Computed values

SnSTe (R3m)
functional: LDA
computed VBM–CBM gap: 0.00 eV

YTaO4 (Cmmm)
functional: SevenNet-0 (machine-learned potential)
volume per atom: 13.7 A^3/atom
experimental value: YTaO4 (P2/c): volume 12.21 Å³/atom (diffraction)

titanium dioxide (P4₂/nmc, no. 137)
functional: LDA
remark: doubtful
orientationally averaged effective hole mass (harmonic average): 1.117 m0
experimental value: TiO2 (anatase, I41/amd): hole mass 0.8 m_e (298 K)

Al₂PN (P4̄m2, no. 115), at 2 GPa
functional: GGA-PBEsol
electronic DOS g(EF): 0.118 states/eV per atom

CaCd2 (P63/mmc)
functional: revPBE
volume per atom: 26.3 A^3/atom

Ba2NbSnO6 (P4/mmm), -0.8% biaxial strain in the (110) plane
functional: PET-OMat-S (machine-learned potential)
energy relative to the unstrained structure: 1.396 meV atom⁻¹
average in-plane normal stress (+ tensile, − compressive): -1.891 GPa

NaNiO2 (P21/c), +3% biaxial strain in the (001) plane
functional: GGA-PBEsol
maximum atom-resolved spin moment: 0.702 μB
energy relative to the unstrained structure: 10.04 meV atom⁻¹
average in-plane normal stress (+ tensile, − compressive): 5.585 GPa
experimental value: unstrained NaNiO2 (monoclinic Jahn-Teller distorted layered structure, C2/m): ordered moment 1 μB (powder, for Ni, neutron diffraction)

SnSSe (P63mc)
functional: HSE06
computed smallest valence-to-conduction band gap at the same k-point: 1.552 eV

cobalt(II) chloride, 2D sheet
functional: HSEsol
maximum atom-resolved spin moment: 2.638 μB

Ge₂BiSb₃Se₈ (Cm, no. 8)
functional: LDA
remark: doubtful: it includes the strain energy of another functional's geometry
ΔEf: -0.06 eV per atom

NbTiSi4 (C2/m), +1.5% biaxial strain in the (001) plane
functional: r²SCAN
computed VBM–CBM gap: 0.00 eV

MgCr₂Nb₂O₉ (Cmc2₁, no. 36)
functional: PBE+U
volume per atom: 12.3 A^3/atom